Calculated properties

| crystal | symmetry | case | expt. | functional | remark | ionization energy [eV] |
|---|---|---|---|---|---|---|
| Y4InN5 | Immm | (010) surface, 9.7 Å film | - | PBE | - | 3.47 |
| SnPtSe4 | C2/m | isolated sheet, 1 layer | - | LDA | - | 5.55 |
| monoclinic LiYO2 | - | (010) surface, 6.1 Å film | - | PBE | - | 4.61 |
| NaSnN | P63mc | (11-20) surface, 5.0 Å film | - | HSE06@PBE | - | 3.38 |
| NaTaO3 | R3c | (11-20) surface, 5.5 Å film | - | PBE0@PBE | - | 7.33 |
| ZrO2 | P42/nmc | (100) surface, 9.0 Å film | - | HSE06@PBE | - | 6.26 |
| Sr2MgWO6 | I4/m | (100) surface, 5.6 Å film | - | PBEsol | - | 4.95 |
| Cd2AsCl | R3m | (11-20) surface, 8.8 Å film | - | PBE | - | 5.17 |
| nantokite (CuCl) | - | (110) surface, 7.5 Å film | - | PBEsol | - | 5.28 |
| MgCdCl2Br2 | Cm | isolated sheet, 3 layers | - | HSE06 | doubtful | 8.05 |
| rutile MgF2 | P42/mnm | (100) surface, 11.7 Å film | - | HSE06@PBE | - | 11.36 |
| delta-GaSe | P63mc | isolated sheet, 2 layers | GaSe (P-6m2): ionisation energy 5.4 eV (ultraviolet photoemission in ultrahigh vacuum) | LDA | - | 5.70 |
| YScN2 | C2/m | (010) surface, 8.3 Å film | - | LDA | - | 2.90 |
| B4 MgSe | - | (10-10) surface, 14.6 Å film | - | HSE06@PBE | - | 6.87 |
| CdIn4As4S | R3m | (11-20) surface, 6.5 Å film | - | PBE | - | 5.03 |
| In2SeS | Pmn21 | (100) surface, 8.2 Å film | - | LDA | - | 5.78 |
| beta-SiC | - | (110) surface, 9.3 Å film, hydrogen-capped | - | PBEsol+D3 | - | 5.12 |
| orthorhombic CaF2 | - | (010) surface, 7.3 Å film | CaF2 (Fm-3m): ionisation energy 11.96 eV (printed as work function, counted from valence band top) | PBE | - | 7.99 |
| Li2SiO3 | Cmc21 | (110) surface, 9.2 Å film | - | r²SCAN+D4 | - | 7.14 |
| paraguanajuatite (Bi2Se3) | - | isolated sheet, 3 layers | - | r²SCAN+rVV10 | - | 5.69 |
| PbSnO2 | P4mm | isolated sheet, 2 layers | - | LDA | doubtful | 3.34 |
| AlH3 | Pnnm | (010) surface, 3.7 Å film | - | PBE | - | 6.24 |
| InP | - | (110) surface, 8.4 Å film | ionisation energy 5.68 eV (single crystal, (110) face, photoelectric threshold) | HSE06@PBE | - | 5.62 |
| alpha-V2O5 | Pmmn | (010) surface, 5.8 Å film | - | PBEsol | - | 6.67 |